Calculated properties

Within r2SCAN+rVV10, monoclinic Mg₃LuTlS₅ (space group P2/m, No. 10) is found to have a mass density of 5.01 g/cm³, an energy above the convex hull of competing phases of 34 meV atom⁻¹ and a cohesive energy of 4.44 eV per atom.
Within DFT (r2SCAN), cubic AlTiCu₂ (space group Fm-3m, No. 225) is found to have a heat of formation of -0.34 eV per atom.
B2 PdZr was studied in DFT (PBE), where its heat of formation equals -0.59 eV per atom. Measurements on PdZr (Cm) find a formation enthalpy of -122.6 kJ/mol (high-temperature mixing calorimetry at 1400 K).
hexagonal Be₄SiN₄ (space group P6₃mc, No. 186) was studied in DFT (r2SCAN), where its V/N equals 7.5 Å³ per atom.
trigonal AlOF (space group P3m1, No. 156) was studied in r2SCAN+D4, where its net magnetic moment μ equals 0.00 μ_B/atom.
rhombohedral SnP₇ (space group R-3, No. 148) (gap: HSE06, wavelength: 589, thickness: 500) was studied in DFT (r2SCAN), where its computed Kane energy parameter of the lowest vertical band-to-band transition equals 1.96 eV.
Within DFT (r2SCAN), Cr2AsO6 (space group P312) (remark: the magnetic order is undecided) is found to have a highest magnetic moment on any atom of 2.39 μ_B, a saturation magnetization of 0.69 T, a magnitude of the spin polarisation of the Fermi-level density of states of 100 % and an energetic preference for ferromagnetism over the lowest-lying alternative ordering of 1.8 meV per magnetic atom.
Within DFT (r2SCAN), tetragonal Al₄Cr₂Sc (space group I4/mmm, No. 139) (without spin polarization) is found to have a shear modulus G of 94 GPa and a Young modulus of 230 GPa.